Computed values

Calculations on SrPbBr4 (strontium lead bromide) [P4/nmm] with r2SCAN+D3(BJ) yield a ρ of 5.320 g cm⁻³, an average nearest-neighbor distance of 2.989 Å, a unit-cell edge length a of 5.701 Å, a c-axis length of 11.80 Å and a mean first-shell distance at the Br site of 3.458 Å.
Calculations on Sr2TiMnO6 (strontium titanium manganese oxide) [P4/mmm] (constrained to the Ca2TiMnO6 lattice) with AM05 yield a magnetization M of 0.30 μ_B/atom.
Calculations on CaTi2GeO6 [Fm-3m] (at 3 GPa) with PBEsol yield an electron effective mass of 0.55 m_e.
Calculations on In2CrO6 (indium chromium oxide) [P-31m] (ε = +3% along [0001], all other strain components zero) with PBEsol yield a lowest Γ-point phonon frequency excluding acoustic modes (imaginary reported as negative) of -179.1 cm⁻¹.
With MACE-MPA-0 (machine-learned potential), we obtain for LiNbO3 (LN) [R-3c] an E_form of -2.28 eV atom⁻¹. Experimentally, LiNbO3 (R3c) has a formation enthalpy of -1338 kJ/mol.
Calculations on NiAg2Al3 [P4/mmm] (-0.75% biaxial strain in the (001) plane) with PBE yield an ε_zz (z normal to the (001) plane) of 1.587 %.
Calculations on the Ta-Ni compound TaNi [P4/nmm] (at 7.5 GPa) with PBEsol yield an average volume per atom of 13.6 Å3/atom.
Calculations on YVAs2 (yttrium vanadium arsenide) [P4/mmm] with LDA yield a DOS near E_F (about ±0.4 eV) of 0.807 states/eV per atom and a largest atomic spin magnetic moment of 1.733 μ_B.
Calculations on WC-type niobium mononitride (+3% [1-100] uniaxial strain) with PBEsol yield an average volume per atom of 10.8 Å3/atom. Measurements on unstrained NbN (P-6m2) find a volume of 10.44 Å³/atom (diffraction).
Calculations on Ge2SbGaTe5 [P3m1] with WC yield a DOS near E_F (about ±0.2 eV) of 0.297 states/eV per atom.
Calculations on CdZn4S5 [R3m] (+2.4% biaxial strain in the (10-10) plane, other dimensions held) with Stillinger-Weber (force field) yield an E_strained − E_unstrained of 12.18 meV per atom and a mean in-plane stress (negative in compression) of 3.702 GPa.
With EAM (force field), we obtain for CoCuAl2 [R3m] (+3% biaxial strain in the (10-10) plane) an average volume per atom of 14.4 Å3/atom.